First-principles data

crystal  symmetry  case  functional  remark  result  experiment
Na2TlNbO4  I-42m  -1% biaxial strain in the (110) plane  HSE  -  V/N 16.8 Å³/atom  -
CaMg₅As₄  P3̄m1  -  mBJ  -  average electron effective mass 0.44 m0  -
CS₁₄  R3̄m  at p = 2 GPa  RS-DDH  -  calculated VBM–CBM gap 3.89 eV  -
manganese arsenide  Pnma  -  GGA-PBEsol  -  net magnetic moment μ 0.80 μB per atom  MnAs (NiAs type, P63/mmc): saturation moment per atom 1.7 μB (extrapolated to 0 K, magnetization)
tantalum disulfide  Pa3̄  -  r2SCAN+rVV10  doubtful: it includes the strain energy of another functional's geometry  E_form -0.84 eV atom⁻¹  TaS2 (hexagonal): formation enthalpy -354 kJ/mol (298 K)
cubic BTO  Pm3̄m  -  r²SCAN  -  V/N 12.8 Å³/atom  volume 13.61 Å³/atom (diffraction)
Ti₂ZrTaW₄Si₄  Amm2  -  GGA-PBEsol  -  E_form -0.50 eV atom⁻¹  -
CaAu₄In₂  I4/mmm  -  M06-SX  -  near-Fermi-level density of states (DOS, window half-width ≈ 0.2 eV) 0.236 states/eV per atom  -
MnFe₂Si  Pm3̄m  -  r²SCAN  not the ground state; doubtful  near-Fermi-level density of states (DOS, window half-width ≈ 0.4 eV) 0.757 states/eV per atom; spin polarization around the Fermi energy 84.33 %  -
Hf₄ZrN₄  I4/m  (001) biaxial strain, ε = -0.5%  HSE  -  E_strain 0.949 meV atom⁻¹; mean in-plane stress σ_∥ (positive = tensile) -2.205 GPa  -
Zr₄GaSi  I422  -  r²SCAN  -  lattice parameter a 6.662 angstrom; c lattice constant 5.375 angstrom; density 6.441 g/cm³; avg. NN distance r_NN 2.799 angstrom; shortest bond length from Si to its first coordination sphere 2.687 angstrom; largest Si–ligand distance in the first coordination shell 2.854 angstrom  -
AgNaIn2Te4  I-42m  -  HSE  -  calculated E_g^dir 1.060 eV; directional harmonic mean hole mass ⟨1/m_h*⟩⁻¹ 0.335 m0  -
Fe₈GaGe₂  Immm  -  GGA-PBEsol  doubtful: it relaxed to a cell whose proportions differ from the given one's by over 8%  B_0 178 GPa  -
Sc3Ti5P8  R-3m  -  PET-OMat-S (machine-learned potential)  without LO-TO splitting  ω_max(Γ) 362 cm^-1  -
Fe₅Pt₃  I4/mmm  -  r²SCAN  -  density 13.26 g/cm³; avg. NN distance r_NN 2.657 angstrom; lattice parameter a 3.815 angstrom; c lattice constant 14.88 angstrom; Pt-site bond length averaged over the 8 nearest neighbours 2.668 angstrom  -
delafossite cuprous aluminate  R3̄m  -1% [0001] uniaxial strain  rigid-ion Morse (force field)  -  E_strain 2.379 meV atom⁻¹; uniaxial stress (tension positive) -7.925 GPa  -
TiCoIrAl  P4₂22  -  N12  -  near-Fermi-level density of states (DOS, window half-width ≈ 0.4 eV) 0.595 states/eV per atom; spin polarization around the Fermi energy 22.92 %; largest atomic spin magnetic moment 0.911 μB  -
SrMnBi2  I-4m2  at 3 GPa  PBEsol+DMFT  -  highest long-lived on-site d-electron moment in the paramagnetic (PM) phase 4.605 μB; largest instantaneous d-electron local moment 4.652 μB  -
Sr₂PtAuGa₁₂  I4/mmm  keeping the Sr₂PtAuAl₁₂ lattice  r²SCAN  -  B_0 62 GPa  -
Al6GaP4As3  R3m  +1.6% biaxial strain in the (0001) plane, other dimensions held  HSE  -  calculated E_g^dir 2.452 eV; E_strain 6.807 meV atom⁻¹; mean in-plane stress σ_∥ (positive = tensile) 3.157 GPa  -
Bi2AlS4I  C2/m  -1% biaxial strain in the (001) plane  r²SCAN  -  optical absorption threshold at 10 per micron 2.675 eV; reflectivity R(λ = 589 nm) 30.86 %; 589 nm refractive index 3.498; extinction coefficient at 589 nm 0.077; 193 nm refractive index 1.353; extinction coefficient at 193 nm 1.412  -
Pt₇Co  I4/mmm  -  MACE-MPA-0 (machine-learned potential)  not the ground state  E_form -0.03 eV atom⁻¹  -
chlorogermane  Cmc2₁  at p = 2 GPa  GLLB-SC  doubtful  directional harmonic mean hole mass ⟨1/m_h*⟩⁻¹ 1.258 m0  -
germanium carbide  P4̄m2  -  GFN1-xTB (tight binding)  -  V/N 13.2 Å³/atom  -
Hf5Mn4Co  P4/mmm  -  HSE  doubtful: it relaxed to a cell whose proportions differ from the given one's by over 8%  net magnetic moment μ 0.81 μB per atom  -
Ni₇Ag  Fmm2  -  PET-OMat-S (machine-learned potential)  -  B_0 182 GPa  -
Li2TiF6  P42/mnm  at 9 GPa  GW (G₀W₀@HSE06)  -  calculated E_g^dir 9.592 eV  -
Y₂MoO₆  Ccce  -  HSE  -  calculated VBM–CBM gap 3.60 eV  -
KRuO₃  P2₁/c  (001) biaxial strain, ε = -0.5%  GGA-PBEsol  doubtful: the cell isn't fully relaxed  V/N 19.6 Å³/atom  -
LaZrPd₆  P4/mmm  +0.75% [100] uniaxial strain  WC  -  calculated VBM–CBM gap 0.00 eV  -
LaKF4  P4/mmm  -  r²SCAN  -  B_0 60 GPa  -
MoSeTe  Cm  -  DFT-LDA  -  directional harmonic mean hole mass ⟨1/m_h*⟩⁻¹ 1.081 m0  -